Formula  Space group  Case  Theory  Result  expt.
Na$_{2}$Te$_{4}$O$_{9}$  P$\bar{1}$, No. 2  -  r2SCAN  enthalpy of formation -1.3 eV per atom  -
KRh$_{2}$As$_{2}$  I4/mmm, No. 139  -  r2SCAN  compression modulus 53 GPa  -
(1 1 2) ordered Sn$_{0.5}$Si$_{0.5}$Se$_{2}$ surface  I$\bar{4}$, No. 82  -  r2SCAN  surface formation energy 0.4 J/m2  -
Ca4HfN4  P-1  -  HSE06  cell volume per atom 17 Å³/atom  -
(1 1 0) Na$_{4}$WO$_{5}$ surface  P$\bar{1}$, No. 2  -  r2SCAN  valence band maximum below the vacuum level 4.8 eV  -
Hf$_{2}$Ge  Pnma, No. 62  -  r2SCAN  compression modulus 134 GPa  -
(0001) Ba$_{3}$FeTa$_{2}$O$_{9}$ surface  P$\bar{3}$m1, No. 164  -  r2SCAN  valence band maximum below the vacuum level 2.2 eV  -
pyrochlore Ho$_{2}$Mn$_{2}$O$_{7}$  -  -  r2SCAN  enthalpy of formation -3.0 eV per atom  -
Sc5Ge3  P63/mcm  (0001) surface  r2SCAN  ΔE$_{ads}$ of undissociated NH$_{3}$ at the r²SCAN level -1.18 eV  -
ZnSc$_{2}$O$_{4}$  Fd$\bar{3}$m, No. 227  hydrogen interstitial  r2SCAN, against HSE06's band edges  donor CTL below the CB minimum 0.85 eV; energy separation between the deepest defect level and the nearest band edge 0.85 eV; acceptor transition level relative to the valence band maximum 4.04 eV; H⁺ interstitial formation energy at the top of the valence band (chemical potential from H$_{2}$ gas) -1.65 eV  -
(1 1 1) Pd$_{3}$P surface  Pnma, No. 62  -  r2SCAN  surface formation energy 1.2 J/m2  -
Ba$_{2}$CaIrO$_{6}$  Fm$\bar{3}$m, No. 225  -  r2SCAN  cell volume per atom 15 Å³/atom  volume 14.63 Å³/atom (298 K, diffraction)